* KB2AsO6 (space group R-3, rhombohedral), in the unit cell of KB2SbO6: SCAN (remark: doubtful) hole mass (harmonic mean over directions) 3.382 m_e
* Mo2Re2S3Te5 (space group P3m1), at 2 GPa: r2SCAN calculated band gap 0.00 eV
* La2LuNi9 (space group R-3m): PBEsol density of states within about 0.4 eV of the Fermi level 0.968 states/eV per atom
* MoSi2C3 (space group Cmc21): PBEsol formation energy 0.18 eV/atom
* Ti3IrCo2 (space group P-3m1, trigonal): SevenNet-l3i5 (machine-learned potential) formation energy -0.61 eV/atom
* Cd4Sn4PNAs6 (space group P1, triclinic): PBEsol formation energy -0.01 eV/atom
* AgIrPt4Al8 (space group P2/m, monoclinic): PET-OMat-S (machine-learned potential) bulk modulus 148 GPa
* Cd2PtSSe2 (space group P-3m1, trigonal): PBEsol (remark: without LO-TO splitting) highest zone-center phonon 186 cm-1
* TiMoZrS3Se3 (space group R3): rev-vdW-DF2 formation energy -1.10 eV/atom
* Ne (space group Fm-3m): rVV10 (remark: doubtful: two programs disagree under rVV10) volume 18.5 Å³/atom
* AlScPt2Ga2 (space group P-3m1, trigonal), in the unit cell of MgScPt2Ga2: HSE06 density of states within about 0.2 eV of the Fermi level 0.317 states/eV per atom
* Ti6NiPt (space group Pm-3, cubic): PET-OMat-S (machine-learned potential) longitudinal speed of sound in a polycrystal 5.384 km/s, transverse speed of sound in a polycrystal 2.682 km/s, elastic Debye temperature 358.8 K
* MgHg2STe2 (space group P3m1, trigonal): PET-MAD-S 1.6 (machine-learned potential) volume 31.2 Å³/atom
* Zr8V3CrIr4 (space group Pm-3m, cubic): PET-OMat-S (machine-learned potential) lowest optical phonon at the zone centre (negative if imaginary) 100.5 cm⁻¹
* Cs2CeBr6 (space group P-3m1, trigonal), in the unit cell of Cs2CeCl6: HSE06 mean distance to the nearest neighbour 2.960 Å, mean distance from the Br site to its first shell of neighbours 2.735 Å
* MgInAlTe4 (space group I-4): r2SCAN lattice constant a 6.235 Å, lattice constant c 12.35 Å, density 4.682 g/cm³, mean distance to the nearest neighbour 2.688 Å
* Ni5AgCu4Sn2 (space group Cm, monoclinic): r2SCAN calculated band gap 0.00 eV
* Mg2PbHg2Te5 (space group R3m, rhombohedral): PET-MAD-S 1.6 (machine-learned potential) formation energy -0.57 eV/atom
* Pd3In7 (space group Im-3m, cubic): rev-vdW-DF2 (remark: doubtful: it includes the strain energy of another functional's geometry) formation energy -0.37 eV/atom [experiment: formation enthalpy -430 kJ/mol (300 K, high-temperature direct drop calorimetry)]
* Al4PAsSb2 (space group Cm, monoclinic), -3% axial strain in the [001] direction: HSE06 calculated band gap 1.48 eV
* In2AsAl2P5 (space group I-4m2, tetragonal): rMGGAC density of states within about 0.2 eV of the Fermi level 0.079 states/eV per atom
* Ga4AlP5 (space group I-4m2, tetragonal): HLE16 hole mass (harmonic mean over directions) 0.303 m_e
* In5SbAs4 (space group I4/mmm, tetragonal), under an applied pressure of 2 GPa: HSE06 calculated band gap 0.00 eV
* La5P4As (space group Immm, orthorhombic): r2SCAN lattice constant a 4.308 Å, lattice constant b 6.094 Å, lattice constant c 21.54 Å, density 5.248 g/cm³, mean distance to the nearest neighbour 3.033 Å